Computed values

rhombohedral AgBiSe2 (R-3m) (+3.6% uniaxial strain along [11-20], other dimensions held) was studied in DFT (PBE) (remark: doubtful: so small a gap may close between the k-points), where its calculated E_g equals 0.03 eV. As measured, unstrained AgBiSe2 (P-3m1) has a band gap of 0.6 eV (at an unstated temperature).
InScO3 (R-3c) was studied in WC, where its atomic volume equals 12.3 Å³ per atom.
HfZr2SiO8 (P-4m2) was studied in MACE-MPA-0 (machine-learned potential), where its atomic volume equals 11.1 Å³ per atom.
NaZnAs (P4/nmm) (under biaxial strain of +1.5% in the (001) plane) was studied in SevenNet-l3i5 (machine-learned potential), where its softest optical mode frequency at q = 0 (negative if unstable) equals 79.45 cm-1.
Within DFT (PBEsol), SrSnHf2O6 (P4/mmm) is found to have a C33 of 367.0 GPa, a C44 of 71.03 GPa, a polycrystalline Poisson's ratio ν (Hill average) of 0.276, a polycrystalline longitudinal elastic wave velocity v_l of 6.180 km/s, a transverse wave speed c_T in a polycrystalline solid of 3.439 km/s and a Debye temperature Θ_D from the average sound velocity of 476.1 K.
Within DFT (PBE), Co2Ni3CuAl6 (Cm) is found to have a ΔE_f of -0.56 eV/atom.
Within SevenNet-0 (machine-learned potential), Ta2NbCo9 (P4/mmm) (uniaxial strain ε = -0.75% along [110]) is found to have an atomic volume of 12.1 Å³ per atom.
Within PET-MAD-S 1.6 (machine-learned potential), Cs4SnWCl12 (P4/mmm) is found to have a polycrystalline shear modulus in the Voigt-Reuss-Hill approximation of 6.79 GPa, a Young's modulus E in the Hill approximation of 16.98 GPa, a C11 of 21.83 GPa, a C12 of 4.34 GPa, a C13 of 8.35 GPa and a C33 of 16.40 GPa.